Calculated properties

Calculations on Br8C10N2 (#14) (under an applied pressure of 2 GPa) with r²SCAN+D3(BJ) (remark: doubtful) yield a hole mass (harmonic mean over directions) of 2.580 m_e.
Calculations on Br12Na4Pb3Sn (#87) with r2SCAN meta-GGA yield a hole mass (harmonic mean over directions) of 0.236 m_e.
Calculations on CaHgPH (P63mc) with MS-B86bl yield a hole mass (harmonic mean over directions) of 0.598 m_e.
With HLE17, we obtain for Ba2AgSbO6 (I4/m) a hole mass (harmonic mean over directions) of 2.538 m_e.
Calculations on AsAu2Rb (#63) with DFT-LDA yield a hole mass (harmonic mean over directions) of 0.512 m_e.
Calculations on Cu2MnZrS4 (Fmm2) with DFT (PBEsol) yield a hole mass (harmonic mean over directions) of 1.004 m_e, a shear modulus (Hill average) of 11.79 GPa, a Young's modulus (Hill average) of 33.69 GPa, a largest spin moment on one atom of 3.900 μB, a Poisson's ratio (Hill average) of 0.429 and a longitudinal speed of sound in a polycrystal of 4.696 km/s.
Calculations on BiO6Pb2Sc (#148) (uniaxial [0001] strain of -0.75%) with r2SCAN meta-GGA (remark: doubtful) yield a hole mass (harmonic mean over directions) of 1.445 m_e.
Calculations on CCsFO3Sr (#187) (biaxial ε∥ = -3%, (11-20) plane) with DFT-LDA (remark: doubtful) yield a hole mass (harmonic mean over directions) of 2.027 m_e.
With DFT (PBEsol), we obtain for Al4Ga2LuP7 (#44) (under an applied pressure of 0.5 GPa) a hole mass (harmonic mean over directions) of 0.491 m_e.
Calculations on 2H-S2W (+2.4% shear deformation between [11-20] and [1-100]) with rVV10 yield a hole mass (harmonic mean over directions) of 0.677 m_e, an energy relative to the unstrained cell of 2.899 meV/atom and a shear stress of 2.079 GPa. Experiment gives S2W (single layer, P63/mmc) a hole mass of 0.4 m_e (monolayer, film, 110 K, ARPES).
With r²SCAN+D3(BJ)-ATM, we obtain for Al3NbO7 (#62) (remark: doubtful) a hole mass (harmonic mean over directions) of 3.778 m_e.
With r2SCAN meta-GGA, we obtain for GdCuSTe (R-3m) a hole mass (harmonic mean over directions) of 0.472 m_e and a largest spin moment on one atom of 6.762 μB.
With r²SCAN+D3(BJ), we obtain for AgTlBr2Cl2 (Cm) a hole mass (harmonic mean over directions) of 1.354 m_e.
Calculations on O12Se4TeTi (#2) with DFT (PBEsol) (remark: doubtful) yield a hole mass (harmonic mean over directions) of 1.545 m_e.
Calculations on Al4Au4Se7Te (#6) with r2SCAN meta-GGA yield a hole mass (harmonic mean over directions) of 0.444 m_e.
Calculations on MoRb4S4 (#215) (+2.4% shear deformation between [110] and [001]) with r2SCAN meta-GGA yield a hole mass (harmonic mean over directions) of 2.347 m_e, a largest spin moment on one atom of 1.475 μB, an energy relative to the unstrained cell of 0.435 meV/atom and a shear stress of 0.165 GPa.
With rVV10, we obtain for C4O2Se4 (#14) a hole mass (harmonic mean over directions) of 2.492 m_e.
With DFT (PBEsol), we obtain for Pb3CdTe4 (R-3m) (remark: doubtful: the gap is so narrow that the bands may be inverted) a hole mass (harmonic mean over directions) of 0.232 m_e.
With rVV10, we obtain for CH2ClI (#33) (biaxial ε∥ = +0.5%, (001) plane) a hole mass (harmonic mean over directions) of 2.734 m_e, an energy relative to the unstrained cell of 0.042 meV/atom and a mean in-plane stress, positive in tension of 0.074 GPa.
With DFT (PBEsol), we obtain for ordered CdSe0.125Te0.875 (#25) a hole mass (harmonic mean over directions) of 0.133 m_e, a shear modulus (Hill average) of 14.24 GPa, a Young's modulus (Hill average) of 38.42 GPa, a Poisson's ratio (Hill average) of 0.349 and a longitudinal speed of sound in a polycrystal of 3.248 km/s.
With DFT (PBEsol), we obtain for HgZn4S2Te3 (Cm) (-1.5% biaxial strain in the (001) plane) a hole mass (harmonic mean over directions) of 0.154 m_e, an energy relative to the unstrained cell of 3.215 meV/atom and a mean in-plane stress, positive in tension of -1.287 GPa.
With r2SCAN meta-GGA, we obtain for Ag2BaMgO8Ta2 (#147) (remark: doubtful) a hole mass (harmonic mean over directions) of 3.617 m_e.
Calculations on pyrochlore Ca2O7Ta2 (+1% [110] uniaxial strain, lateral dimensions fixed) with r2SCAN meta-GGA yield a hole mass (harmonic mean over directions) of 1.715 m_e, an energy relative to the unstrained cell of 1.059 meV/atom and a uniaxial stress, positive in tension of 3.054 GPa.
Calculations on CrKLiO4 (#82) ((001) in-plane biaxial strain of +2%, no out-of-plane cell relaxation) with HSE06 hybrid DFT (remark: doubtful) yield a hole mass (harmonic mean over directions) of 5.993 m_e.
With DFT (PBEsol), we obtain for Zn2Ge2AsP2Sb (P1) a hole mass (harmonic mean over directions) of 0.103 m_e.
Calculations on AlZn2SbO6 (R3) (on the lattice of ScZn2SbO6) with r2SCAN meta-GGA yield a hole mass (harmonic mean over directions) of 2.528 m_e.
With DFT (PBEsol), we obtain for CuMnO2 (#2) (biaxial ε∥ = -1%, (001) plane) (remark: doubtful) a hole mass (harmonic mean over directions) of 2.172 m_e.
Calculations on Lu4O14Sn3Zr (#166) with DFT (PBEsol) (remark: doubtful) yield a hole mass (harmonic mean over directions) of 1.127 m_e.
Calculations on C5H8N4O4 (#9) with r²SCAN+D4 yield a hole mass (harmonic mean over directions) of 3.416 m_e.
With DFT (PBEsol), we obtain for ScTaN2O (P4mm) (at 10 GPa) (remark: doubtful) a hole mass (harmonic mean over directions) of 0.417 m_e.
Calculations on MgO6Zn5 (#21) with r2SCAN meta-GGA yield a hole mass (harmonic mean over directions) of 0.668 m_e.
Calculations on C2H6Zn (#14) (under an applied pressure of 3 GPa) with rVV10 yield a hole mass (harmonic mean over directions) of 1.763 m_e.